Computed values

Calculations on BaSrNH (space group Cm) (+1% biaxial strain in the (010) plane) with PET-MAD-S 1.6+D3(BJ) (machine-learned potential) yield a volume of 21 Å³ per atom. With PBEsol, we obtain for Ag3BiSe4 (space group No. 25) a volume of 27 Å³ per atom. With PBEsol, we obtain for TiNbMoCu (space group No. 47) (biaxially strained by +1.5% in the (001) plane) a volume of 15 Å³ per atom. With HSE06, we obtain for MoSn2 (space group No. 70) a volume of 21 Å³ per atom. With PET-OMat-S (machine-learned potential), we obtain for Sc4FeAl3 (space group No. 123) (biaxially strained by +0.8% in the (001) plane) a volume of 18 Å³ per atom. With HSE06, we obtain for Mg4Zn4S7Se (space group No. 156) (biaxially strained by +3% in the (10-10) plane) a volume of 22 Å³ per atom. Calculations on GaIn3N3As (space group No. 156) with PET-MAD-S 1.6 (machine-learned potential) yield a volume of 17 Å³ per atom. With PET-OMat-S (machine-learned potential), we obtain for ZnCd3STe3 (space group No. 156) a volume of 32 Å³ per atom. Calculations on W3MoCu2Al10 (space group No. 123) with r2SCAN yield a volume of 14 Å³ per atom. With r2SCAN+D3(BJ), we obtain for C2H8FN4O4P (space group No. 9) (P = 3 GPa) a volume of 8 Å³ per atom. As measured, C2H8FN4O4P (Cc) at ambient pressure has a volume of 9.40 Å³/atom (120 K, diffraction). With LDA, we obtain for SnSSe (space group No. 186) (remark: doubtful: it relaxed to a cell whose proportions differ from the given one's by over 8%) a volume of 23 Å³ per atom. With PET-OMAD-S (machine-learned potential), we obtain for CaGeTe2 (space group No. 74) a volume of 29 Å³ per atom.